DFT results

MgAl<sub>2</sub> (space group Fmmm, orthorhombic) by DFT-r2SCAN -> a 4.097 Å, cell length b 4.098 Å, c-axis length 12.69 Å, ρ 2.440 g/cm3, mean nearest-neighbour distance 2.862 Å
Tb4NiCd (space group F-43m) by DFT-PBE -> a 13.54 Å [lab value: a = 13.534 Å (Guinier powder X-ray diffraction)]
In<sub>4</sub>HfZrSi<sub>2</sub>O<sub>14</sub> (space group Cm, monoclinic) by DFT (LDA) -> CBM effective mass 0.43 m₀
Eu2Ag3Si5 (space group Ibam) by PBE+U -> maximum atom-resolved spin moment 6.720 μB
CdZnTe2 (space group R3m), -3.6% biaxial strain in the (0001) plane by bond-order (force field) -> lowest ω<sub>opt</sub>(Γ) (< 0 if imaginary) 60.07 1/cm
lead titanate (space group Pm-3m, cubic), at the lattice parameters of PbSnO<sub>3</sub> by DFT-PBEsol -> mean nearest-neighbour distance 2.208 Å, average distance from the Ti site to its 6 nearest neighbors 2.039 Å
CsRbScTlCl<sub>6</sub> (space group F-43m, cubic) by DFT-r2SCAN (remark: doubtful: it includes the strain energy of another functional's geometry) -> ΔE<sub>f</sub> -2.16 eV/atom
CoNi (space group P4/mmm, tetragonal), (001) in-plane biaxial strain of -0.75% by DFT-PBEsol -> average volume per atom 10.3 Å3/atom
trigonal magnesium antimonide by DFT-PBE -> average volume per atom 27.0 Å3/atom [lab value: volume 26.18 Å³/atom (diffraction)]
Ga6Te3Se2S, sheet, +1.5% uniaxial strain along a shortest lattice vector by DFT-PBE (remark: doubtful) -> VBM depth below vacuum 5.54 eV
TiWO<sub>5</sub> (space group I4mm, tetragonal) by DFT (LDA) -> a 5.103 Å, c-axis length 9.187 Å, ρ 4.328 g/cm3
YIn4N5 (space group R-3m) by DFT (LDA) -> CBM effective mass 0.11 m₀
InGa<sub>2</sub>BN<sub>4</sub> (space group Cm, monoclinic), pressure: 20 GPa by HSE06@PBE -> computed band gap 2.55 eV
Pb3 S1 Se1 Te1 (space group I4mm) by DFT-PBEsol -> average volume per atom 29.4 Å3/atom
CuBiH<sub>4</sub> (space group Cmmm, orthorhombic), pressure: 8 GPa by DFT-r2SCAN -> total density of states (TDOS) at E<sub>F</sub> 0.184 states/eV per atom
GaBN2 (space group P-62m), at 1 GPa by rev-vdW-DF2 -> CBM effective mass 0.37 m₀
Nb2VN3 (space group C2/m), +1% biaxial strain in the (001) plane by DFT-r2SCAN -> electronic density of states near the Fermi level (within about 0.4 eV) 0.262 states/eV per atom, total energy per atom referenced to zero strain 3.833 meV/atom, ⟨σ<sub>∥</sub>⟩ (tension positive) 6.383 GPa
Cd2Zn3S5 (space group R3m), +3.6% biaxial strain in the (0001) plane by revTPSS -> computed minimum direct energy gap 1.597 eV
CoCdO<sub>3</sub> (space group Pnma, orthorhombic) by LAK -> net spin moment 0.58 μ_B/atom
In4Al2N4AsP (space group Cm), +1% uniaxial strain along [010] by DFT-r2SCAN -> average volume per atom 17.3 Å3/atom
BaBrI (space group F-43m, cubic), at the lattice parameters of BaClI by HSE06@PBE -> computed minimum direct energy gap 5.064 eV [lab value: unstrained BaBrI (Pnma): optical gap 5.3 eV (78 K)]
Hf2ZrTiO8 (space group P-42m), +1.5% uniaxial strain along [100], other dimensions held by DFT-PBEsol (remark: doubtful) -> harmonic mean of the directional hole effective masses 2.463 m₀
rutile germanium dioxide (space group P4<sub>2</sub>/mnm, tetragonal), (001) in-plane biaxial strain of -2% by RPBE -> harmonic mean of the directional hole effective masses 1.335 m₀, total energy per atom referenced to zero strain 6.878 meV/atom, ⟨σ<sub>∥</sub>⟩ (tension positive) -5.718 GPa
NaSnP (space group P63mc) by PET-MAD-S 1.6 (machine-learned potential) -> single-crystal elastic constant C44 24.04 GPa, Poisson's ratio (Voigt–Reuss–Hill average) 0.213, polycrystalline longitudinal sound velocity 4.368 km/s, isotropic aggregate V<sub>S</sub> 2.638 km/s, Debye temperature derived from elastic moduli 296.0 K
HgZn3Se4 (space group Cm), on the lattice of HgZn3S4 by DFT-PBEsol (remark: doubtful: the cells may differ in a second way, such as a distortion that only some of them made, so their differences needn't come from the stated change) -> CBM effective mass 0.10 m₀
rock-salt ZrN (space group Fm-3m) by BLYP -> average volume per atom 12.6 Å3/atom [lab value: volume 11.99 Å³/atom (diffraction)]
NaLiPd<sub>6</sub> (space group C2/m, monoclinic), (001) in-plane biaxial strain of +2% by DFT-PBEsol -> average volume per atom 14.9 Å3/atom
LuVGe<sub>4</sub> (space group F222, orthorhombic) by DFT-PBEsol -> ρ 8.585 g/cm3, mean nearest-neighbour distance 2.674 Å, a 5.102 Å, cell length b 8.718 Å, c-axis length 8.983 Å, average distance from the Lu site to its 10 nearest neighbors 2.833 Å
Ba2Fe3AgO6 (space group Fmmm) by PBE+U -> net spin moment 0.00 μ_B/atom
HfSeO, sheet by DFT-PBEsol (remark: doubtful) -> electron affinity 2.60 eV
HgZnTe<sub>2</sub> (space group R3m, rhombohedral) by PET-MAD-S 1.6 (machine-learned potential) -> lowest ω<sub>opt</sub>(Γ) (< 0 if imaginary) 31.53 1/cm
VReSe<sub>2</sub>S<sub>2</sub>, 2D slab, uniaxial ΔL/L<sub>0</sub> = -1% along the in-plane direction orthogonal to a shortest lattice vector by DFT-PBE (remark: doubtful) -> electron affinity 4.24 eV